According to PBEsol, hexagonal lanthanum oxide has a volume per atom of 16.0 Å³ per atom. In the lab, La2O3 (Ia-3) shows a volume of 18.62 Å³/atom (diffraction).
At the HSE06 level, AuInTe2 [P1] (-1.6% biaxial strain in the (001) plane) shows a calculated electronic band gap of 1.50 eV.
According to HSE06, L21 Ru₂VSi (at 2.5 gigapascals) (remark: not the ground state) has a calculated electronic band gap of 0.00 eV.
According to optPBE-vdW, LuRb₃Cl₆ [#148] has a lowest zone-center optical phonon frequency (negative if imaginary) of 35.99 cm^-1.
According to PBEsol, RhTi [#10] has a heat of formation of -0.76 eV per atom. In the lab, RhTi (phase not stated) shows a formation enthalpy of -143 kJ/mol, or -0.741 eV/atom (calorimetry at 1400 K, high-temperature mixing calorimetry).
According to HSE06, TlLi₂PBr₆ [#148] has a heat of formation of -0.99 eV per atom.
According to PBEsol, Sc2ZrAl6 [P6/mmm] has a near-Fermi-level density of states (DOS, window half-width ≈ 0.2 eV) of 0.343 states/eV per atom, a G_VRH of 72.28 GPa, a VRH Young's modulus of 173.8 GPa, a C11 of 198.8 GPa, a C12 of 58.46 GPa and a C13 of 54.77 GPa.
At the PBEsol level, Cs₅HBr₂F₂ [#12] shows a heat of formation of -1.82 eV per atom.
At the r2SCAN level, CdZnAgTi [#99] (at the lattice parameters of TiAgZnIn) shows a near-Fermi-level density of states (DOS, window half-width ≈ 0.2 eV) of 0.702 states/eV per atom, a mean Fermi velocity ⟨v_F⟩ of 4.114 10⁵ m/s, a ħω_p (directional average) of 4.752 eV, an unscreened plasma energy in the basal plane of 4.840 eV, a c-axis Drude plasma frequency of 4.571 eV and a direction-averaged ρλ of 10.82 10⁻¹⁶ Ω m².
At the LDA level, Nb₃Te₂ [#139] (-2% (001) biaxial strain) shows a near-Fermi-level density of states (DOS, window half-width ≈ 0.2 eV) of 0.486 states/eV per atom.
At the LAK level, PdSr₃Ba [#221] (remark: doubtful: it includes the strain energy of another functional's geometry) shows a heat of formation of -0.27 eV per atom.
At the r2SCAN+SOC level, AuNb₂C [#160] shows a near-Fermi-level density of states (DOS, window half-width ≈ 0.2 eV) of 0.663 states/eV per atom and a mean Fermi velocity ⟨v_F⟩ of 3.896 10⁵ m/s.
According to PBEsol, CsH₂P [#8] (remark: without LO-TO splitting) has a maximum zone-center phonon frequency (no LO-TO splitting) of 2159 cm^-1.
At the LDA level, Zn₃CaS₂Se₂ [#38] shows a directionally averaged hole effective mass (harmonic mean) of 0.407 m_0.
At the PBEsol level, AgBC₄N₄ (silver tetracyanoborate) [#215] ([111] axis strained by +2.25%, remaining dimensions unchanged) (remark: without LO-TO splitting) shows a maximum zone-center phonon frequency (no LO-TO splitting) of 2261 cm^-1.
At the PET-OMAD-S (machine-learned potential) level, Ta3Cu [Pm-3n] shows a v_L (polycrystal) of 4.127 km/s, a transverse elastic wave velocity in the polycrystal of 2.039 km/s and a Θ_D (elastic) of 268.8 K.